MnP-type CrP, (0 1 0) slab, slab thickness = 7.5 Å | GGA-PBEsol (remark: doubtful) | workfunction: 4.59 eV
BaTiGe (P4/nmm), In substituting for Ge, under -1.6% of biaxial strain in the (001) plane, 12.5% In | GGA-PBE | cell parameter a: 4.244 angstrom | unit-cell parameter c: 10.55 angstrom | avg. dopant–NN distance (4 neighbors): 2.869 angstrom | change in average atomic volume: 0.149 %
ordered TiSi0.5Ge0.5 (No. 47), In replacing Si, substitution level 1/8 | DFT-LDA (remark: doubtful: it includes the strain energy of another functional's geometry) | substitution energy E_sub: 1.05 eV
LiInTa2N4 (No. 22) | GGA-PBE | V/N: 10.8 Å³/atom
pyrite PdSe2, Au replacing Pd, substitution level 1/8 | SevenNet-l3i5 (machine-learned potential) | substitution energy E_sub: 0.90 eV
Heusler Ni2MnSb (No. 225) | GGA-PBEsol | average DOS within approximately ±0.4 eV of the Fermi level: 0.589 states/eV per atom | near-EF spin polarization: -12.69 % | maximum local spin moment: 3.570 μB
GeO2 (No. 12), vanadium replacing Ge (5-fold site), substitution level 1/12 | GGA-PBE (remark: doubtful) | maximum local spin moment: 0.647 μB
TiRu2Cu (No. 123), (1 1 0) slab, slab thickness = 4.3 Å | PW91 | workfunction: 4.13 eV
orthorhombic MgSiN2 (No. 33), (1 0 0) slab, slab thickness = 10.6 Å | GGA-PBEsol | ionization potential (IP): 4.84 eV
YLuB4C4 (No. 83) | r²SCAN | bulk modulus K: 188 GPa
Mg2SnGeO6 (No. 146), neutral Mg-on-Ge antisite defect, 40-site supercell | PW91 | net spin magnetic moment per cell: 2 μB | maximum local spin moment: 0.194 μB
Na2CeYSe4 (No. 12), (0 1 0) slab, slab thickness = 4.2 Å | GGA-PBEsol | maximum local spin moment: 0.971 μB
HfZrTaS6 (No. 8), freestanding sheet, 1-layer | PBE+D3(BJ) | energy of cleavage: 0.46 J/m2
Ge4N4OS (No. 8), neutral N vacancy (site 2 of 2), 30-site supercell | DFT-LDA | net spin magnetic moment per cell: 1 μB | maximum local spin moment: 0.109 μB
FeB-type TiSi, (0 0 1) slab, slab thickness = 7.4 Å | DFT-LDA | average nearest-neighbor distance ⟨dNN⟩: 2.422 angstrom | slab thickness d between the centres of the outermost atoms: 6.509 angstrom | minimum interatomic distance: 2.336 angstrom
CuSnO2 (P4mm), sheet, 2 layers | rev-vdW-DF2 (remark: doubtful) | workfunction: 5.42 eV
InAs, (110) film, about 9 Å thick, with N for the outermost As | WC | ionization potential (IP): 4.79 eV
Cu2As (No. 129), (0 0 1) slab, slab thickness = 11.9 Å | GGA-PBE | average nearest-neighbor distance ⟨dNN⟩: 2.544 angstrom | slab thickness d between the centres of the outermost atoms: 9.648 angstrom | minimum interatomic distance: 2.467 angstrom
Cs2NaBr3 (No. 164), (11-20) slab, slab thickness = 4.7 Å | HSE06@PBE | ionization potential (IP): 6.49 eV
HfTi2N3 (No. 71) | GGA-PBE | average DOS within approximately ±0.4 eV of the Fermi level: 0.402 states/eV per atom
HfGeZrTiO8 (No. 6), N replacing O (next to 1 Hf and 2 Ti), 6.25% N doping | GGA-PBEsol (remark: doubtful) | maximum local spin moment: 0.263 μB
GeSn2N4 (No. 11) | GGA-PBEsol | V/N: 15.1 Å³/atom
tetragonal LaC2 | GGA-PBEsol | V/N: 16.5 Å³/atom; vs experiment: volume 16.95 Å³/atom (diffraction)
In2SbBi (No. 99) | PBE+D3(BJ) | V/N: 28.5 Å³/atom
MgF2 (Pa-3), (001) surface, 5.0 Å film | GGA-PBEsol | CBM depth below vacuum: 2.68 eV
β-Si3N4, (0001) slab, slab thickness = 7.3 Å | PBE+D3(BJ) | ionization potential (IP): 5.98 eV
TiMoCu2 (Pmn21), (100) surface, 8.8 Å film | PET-OMat-S (machine-learned potential) | γ_surf: 1.69 J/m2
B1 BaS, (0 0 1) slab, slab thickness = 12.9 Å | PBE+D3(BJ) | CBM depth below vacuum: 2.10 eV; vs experiment: BaS (cubic, Fm-3m): electron affinity 0.84 eV (800 K)
TiSn3O8 (No. 21) | GGA-PBE | theoretical largest gap near EF: 2.418 eV | theoretical ε(lowest unoccupied) − ε(highest occupied): 2.418 eV
BiSb3Se2Te4 (No. 8), freestanding sheet, 1-layer | PBE+D3(BJ) | formation energy from the elements: -0.14 eV atom⁻¹
TiAl2 (No. 63), (0 0 1) slab, slab thickness = 3.8 Å | r²SCAN | average DOS within approximately ±0.2 eV of the Fermi level: 1.145 states/eV per atom
SiGeCO6 (P2) | MACE-MPA-0 (machine-learned potential) (remark: doubtful: the cell and its end members may not have kept one structure) | Si2GeO6–GeC2O6 mixing energy (C222 endmembers as reference): -1.023 meV per atom